DFT results

| formula | space group | system | observed | method | result |
|---|---|---|---|---|---|
| Co1 Ni5 Si3 | P2₁/m | - | - | r2SCAN meta-GGA | average volume per atom 10.6 Å^3/atom |
| Rh1 Te4 Zr1 | P2/m | - | - | r²SCAN+rVV10 | E_form -0.72 eV per atom |
| NiAs-type MgTe | P63/mmc | - | - | an optimally tuned hybrid (PBE-based, with a spin-orbit correction) | calculated band gap indirectness (E_dir − Eg) from the optimally tuned hybrid 1.35 eV |
| Ge1 Mn1 | P6₃/mmc | NSP calculation | Ge1 Mn1 (P213): band gap = 0 eV (a metal, no gap) | r2SCAN meta-GGA | calculated band gap 0.00 eV |
| 2H-SiC | P63mc | - | SiC (6H, P63mc): Young's modulus = 448 GPa; SiC (phase not stated): shear modulus = 190 GPa (typical value) | r²SCAN+rVV10 | elastic shear modulus 201 GPa; Young modulus 467 GPa |
| Mo4 Sb2 Te11 | R3 | - | - | optB86b-vdW | E_form -0.14 eV per atom |
| AuCAs | P63mc | - | - | r²SCAN+rVV10 | E_form 0.46 eV per atom |
| Se5 Sn1 W1 Zn1 | P3m1 | - | - | r²SCAN+rVV10 | net spin moment 0.00 μ_B/atom |
| Bi4 In3 Li1 Zn1 | P4̄2m | - | - | r²SCAN+rVV10 | calculated band gap 0.00 eV |
| Gd3 O4 | Pnma | - | - | r2SCAN meta-GGA | calculated band gap 0.82 eV |
| Ca1 O5 U1 Zn1 | Pnma | - | - | r2SCAN meta-GGA | E_form -2.87 eV per atom |
| Ni2 Pd3 | I4/mmm | - | - | r2SCAN meta-GGA | E_form 0.00 eV per atom |
| Ba2 Co1 Cu1 N2 | P2/c | - | - | r2SCAN meta-GGA | calculated smallest direct band-gap energy Eg,dir 0.18 eV |
| Co4 Fe5 Ge1 | R3̄m | double counting: fixed, bands: pbesol, kelvin: 600 | - | PBEsol+DMFT at 600 K with a fixed double counting | percentage of magnetic-ion-derived states at the poorer edge of the DMFT gap Eg, reported as 0 if Eg is zero or set by a wide band 0.00 %; mean long-time local moment on iron in dynamical mean-field theory 2.28 Bohr magnetons |
| TaGa2Ge2 | Pnma | - | - | r2SCAN meta-GGA | average volume per atom 18.1 Å^3/atom |
| Ir1 Ru1 Sn6 | P1̄ | - | - | r2SCAN meta-GGA | net spin moment 0.00 μ_B/atom |
| NbV7O8 | I-42m | - | - | HSE06 hybrid DFT | maximum local magnetic moment 2.14 Bohr magnetons; saturation magnetic polarisation Js 0.00 T |
| Al1 As4 Ga1 In2 | I4̄ | - | - | HSE06 hybrid DFT | calculated smallest direct band-gap energy Eg,dir 1.18 eV |
| Cu2Se3 | Fdd2 | - | - | r2SCAN meta-GGA | D_calc 5.71 g/cm3; energy relative to competing phases 99 meV atom⁻¹; crystal binding energy relative to isolated atoms 3.14 eV per atom; total DOS at the Fermi energy 0.35 per eV per atom |
| C3 Sr2 | C2/m | - | - | derived from diffusion Monte Carlo on cohesion (with LDA's fixed nodes) and from the RPA on formation and cohesion (on r²SCAN's orbitals) | amount by which the random phase approximation underestimates the cohesive energy 0.28 eV per atom |
| Au1 Mg1 O3 Y1 | P3m1 | - | - | r2SCAN meta-GGA | E_form -2.56 eV per atom |
| Ca1 Ru2 Se5 | P1̄ | - | - | r2SCAN meta-GGA | average volume per atom 20.4 Å^3/atom |
| Ca1 Mg15 Si8 | Pm | - | - | HSE06 hybrid DFT | calculated band gap 0.00 eV |
| Rh | - | - | - | r2SCAN meta-GGA | net spin moment 0.00 μ_B/atom |